Crystal & Space group & Case & Method & Remark & Result & observed \\
\hline
InAl3P2Sb2 & P-4m2 & - & GW (G₀W₀@r2SCAN) & - & computed Eg^dir 1.906 eV & - \\
PbSiTe3 & P-31m & - & DFT-HSE06 & - & computed band-gap energy 0.00 eV & - \\
Ag2HgGeS4 & I-42m & -3% biaxial strain in the (001) plane & DFT-PBEsol & - & lowest optical phonon frequency at Γ (imaginary shown as negative) 24.59 1/cm & - \\
AgCd2GaTe4 (silver cadmium gallium telluride) & I-42m & - & DFT (LDA) & doubtful: the gap is so narrow that the bands may be inverted & reciprocal of the direction-averaged inverse hole effective mass 0.085 m₀ & - \\
Rb2K2BeAs2 & R-3m & - & DFT-r2SCAN & - & electron effective mass 0.29 m₀ & - \\
intermetallic MnFe2Ga3 & Cmmm & - & MS1 & doubtful: it includes the strain energy of another functional's geometry & formation energy -0.19 eV atom⁻¹ & - \\
Sr2CdSb2 (strontium cadmium antimonide) & Cmc2_1 & - & DFT-HSE06 & - & formation energy -0.98 eV atom⁻¹ & - \\
Cs2NaLuCl6 double perovskite & Fm-3m & - & RS-DDH & - & computed band-gap energy 8.26 eV & - \\
orthorhombic tridymite (SiO2) & C222_1 & - & DFT-PBEsol & - & cell volume per atom 15.3 A^3/atom & volume = 15.08 Å³/atom (diffraction) \\
ZnAlAsS & R3m & -2.4% biaxial strain in the (0001) plane & MACE-MPA-0 (machine-learned potential) & - & E(ε) − E(0) 11.54 meV/atom; average in-plane stress (σxx + σyy)/2 (tensile > 0) -3.608 GPa & - \\
SnPt2S6 (tin platinum sulfide) & C2/m & - & DFT (LDA) & - & electron effective mass 0.56 m₀ & - \\
CsAuTe2Se & C2/c & - & PET-OMat-S (machine-learned potential) & - & formation energy -0.47 eV atom⁻¹ & - \\